Computed values

| crystal | symmetry | case | theory | remark | result | experiment |
|---|---|---|---|---|---|---|
| HfGeO₄ | P4̄2₁m | - | rSCAN | - | electron effective mass 0.48 m_0 | - |
| α-TiAu | - | Ge_Ti center, 1 in every 16 substituted | DFT-r2SCAN | - | N(E) within ~0.4 eV of E_F 0.537 states/eV per atom | - |
| chalcopyrite AgInS2 | I-42d | Ta substituting for In, 1 in 8 | DFT-r2SCAN | - | unit cell dimension a 5.869 Å; c 11.39 Å; ⟨d⟩ from the doped site to its 4 NNs 2.369 Å; lattice volume change on a per-atom basis -0.352 % | - |
| chalcopyrite MgGeAs₂ | - | - | DFT-r2SCAN | - | volume 24.6 Å³ per atom | - |
| Mg₃Ag₂Ga₉ | C2/m | Cu_Ag center, 1 in every 4 substituted | DFT-HSE06 | - | ΔE_sub -0.22 eV | - |
| CdZnO₂ | Pna2₁ | Ag_Cd center, 1 in every 8 substituted | DFT (LDA) | - | total magnetization of the cell 1 Bohr magnetons; largest local spin magnetic moment μ_spin 0.275 Bohr magnetons | - |
| ZrNbO₄ | C2/m | (001) facet, 6.4 Å thick film | DFT-HSE06 | doubtful: a missing or small moment may come from starting with too little spin, or none | E_vac − E_F 1.92 eV | - |
| SrAuAs | I4₁md | (110) facet, 7.7 Å thick film | DFT-r2SCAN | - | electron affinity (EA) 3.38 eV | - |
| AgSnBi | I4mm | (110) facet, 11.9 Å thick film | OFR2 | - | N(E) within ~0.2 eV of E_F 0.391 states/eV per atom | - |
| Sc5Ir3 | P63/mcm | neutral H interstitial, 32-atom cell | TM | - | N(E) within ~0.4 eV of E_F 0.763 states/eV per atom | - |
| Sn₈Ge₂S₉Se | P1 | S_Sn⁰ center (site 5 of 8), relative to the pure elements, supercell of 40 atoms | DFT-PBEsol | - | E_f 1.84 eV | - |
| Cd₅Se₃Te₂ | I4̄m2 | - | N12 | - | theoretical maximum bandgap in the neighbourhood of the Fermi energy 0.464 eV; theoretical gap between the highest occupied and lowest unoccupied levels 0.464 eV | CdSe0.6Te0.4 (hexagonal, P63mc): band gap 1.55 eV (film, optical absorption) |